- Lu2Si2O7 in C2/m: mBEEF calculated band-gap energy 5.71 eV [experiment: optical gap = 7.15 eV (10 K, exciton peak in synchrotron VUV luminescence excitation)]
- Na4Br3I in I-42m: r²SCAN calculated density 2.565 g/cm^3, average nearest-neighbor distance 2.860 Å, unit-cell parameter a 6.719 Å, lattice parameter c 13.15 Å, average distance between Na and its 4 nearest neighbours 2.892 Å
- C2MnN2S2 in P-1: r2SCAN+rVV10 magnetization M 0.00 μB per atom
- AsBiLa4Sb2 in P2/m: HSE lowest zone-center optical phonon frequency (negative if imaginary) 59.92 cm-1
- CuScTi4 in P4/mmm: HSE mean density of states in a window of roughly ±0.2 eV centred on EF 0.412 states/eV per atom
- Cl6GeRbSc in P312, -2.25% biaxial strain in the (10-10) plane, other dimensions held: HSE calculated band-gap energy 4.38 eV
- AgAsNa2 in Cmcm: PET-OMAD-S+D3(BJ) (machine-learned potential) mean atomic volume 20.8 Å^3/atom [experiment: AgAsNa2 (C2221): volume = 22.60 Å³/atom (diffraction)]
- CdHgSTe in Pmm2, +1.6% biaxial strain in the (001) plane, other dimensions held: r²SCAN average nearest-neighbor distance 2.699 Å, shortest Cd–neighbor distance in the first coordination shell 2.598 Å, first-shell Cd bond distance (max.) 2.843 Å
- AlCsTe2 in C2/c: GGA-PBEsol mean atomic volume 39.5 Å^3/atom
- KLaO2 in P63/mmc: r2SCANh calculated minimum direct energy gap 5.087 eV
- Se6SnTaTi in P3m1: vdW-DF-cx mean density of states in a window of roughly ±0.2 eV centred on EF 0.351 states/eV per atom
- FeB-type HfSi in Pnma, +1.5% biaxial strain in the (100) plane, other dimensions held: HSE12s mean density of states in a window of roughly ±0.2 eV centred on EF 0.183 states/eV per atom, total energy per atom referenced to zero strain 8.911 meV atom⁻¹, average in-plane stress (tensile positive) 5.376 GPa
- Rb2NaCaF6 in Fm-3m, at 6 GPa: GGA-PBEsol (remark: doubtful: a missing or small moment may come from starting with too little spin, or none) mean density of states in a window of roughly ±0.2 eV centred on EF 1.836 states/eV per atom
- rubidium niobate (RbNbO3) in R3m: RPA@r2SCAN (remark: doubtful: it includes the strain energy of another functional's geometry) formation energy from the elements -2.64 eV atom⁻¹
- CLaMo2Si2 in P4/mmm, +2.4% uniaxial strain along [110]: r2SCAN+SOC mean atomic volume 16.6 Å^3/atom
- Al3Ir2NiTi3 in P-62m, +3% biaxial strain in the (0001) plane: r2SCAN+rVV10 mean density of states in a window of roughly ±0.2 eV centred on EF 0.367 states/eV per atom, total energy per atom referenced to zero strain 27.49 meV atom⁻¹, average in-plane stress (tensile positive) 9.563 GPa
- FHLa2SSe in P3m1, 1 + 1 superlattice: r²SCAN reciprocal of the direction-averaged inverse hole effective mass 1.353 m_e, maximum phonon frequency at Γ (simulation cell) 948.3 cm-1
- AlScSi in Cmcm: PET-OMat-S (machine-learned potential) (remark: without LO-TO splitting) highest phonon wavenumber at q = 0 (without LO–TO splitting) 375 cm-1
- BaSb2Al2O7 in R32, +2.4% uniaxial strain along [11-20], other dimensions held: HSE calculated minimum direct energy gap 4.729 eV
- Al2Mg3Se6 in R3: r²SCAN reciprocal of the direction-averaged inverse hole effective mass 1.570 m_e
- CdCu2Se3SnTe in Cm, -1.5% biaxial strain in the (010) plane: r²SCAN unit-cell parameter a 8.304 Å, b 8.519 Å, lattice parameter c 7.074 Å, calculated density 5.886 g/cm^3, average nearest-neighbor distance 2.480 Å, shortest Sn–neighbor distance in the first coordination shell 2.576 Å
- zinc-blende AlAs in F-43m: r²SCAN (remark: without LO-TO splitting) highest phonon wavenumber at q = 0 (without LO–TO splitting) 358 cm-1 [experiment: highest zone-centre phonon = 363 cm⁻¹ (zinc blende, Raman)]
- CaO6PtW in P312: PET-OMAD-S (machine-learned potential) (remark: without LO-TO splitting) highest phonon wavenumber at q = 0 (without LO–TO splitting) 743 cm-1
- CoPTa4 in I422: GGA-PBEsol bulk modulus B0 249 GPa
- Ge3S2Sn2Te3 in Cm: r²SCAN mean atomic volume 27.3 Å^3/atom
- YRu2GeP in I4mm: PBEsol+DMFT highest long-lived on-site d-electron moment in the paramagnetic (PM) phase 0.000 μ_B, maximum instantaneous local moment of a d shell 1.441 μ_B, quasiparticle mass renormalisation 1.072
- Cd4MgSTe4 in R3m: GGA-PBEsol mean atomic volume 32.0 Å^3/atom
- PdIn in R-3m: LDA mean density of states in a window of roughly ±0.2 eV centred on EF 0.361 states/eV per atom, Fermi-surface average of vF 8.602 10⁵ m/s, E − E(P213) 146.0 meV atom⁻¹
- N2WZn in P6_3mc: rev-vdW-DF2 mean atomic volume 10.7 Å^3/atom
- In4NiPd2 in R-3m: HSE mean density of states in a window of roughly ±0.2 eV centred on EF 0.344 states/eV per atom
- AsBiGa2O8 in Cmmm: r²SCAN reciprocal of the direction-averaged inverse hole effective mass 1.541 m_e
- tungsten tetrachloride oxide (WOCl4) in I4, +1% biaxial strain in the (001) plane, other dimensions held: rVV10 total energy per atom referenced to zero strain 0.453 meV atom⁻¹, average in-plane stress (tensile positive) 0.295 GPa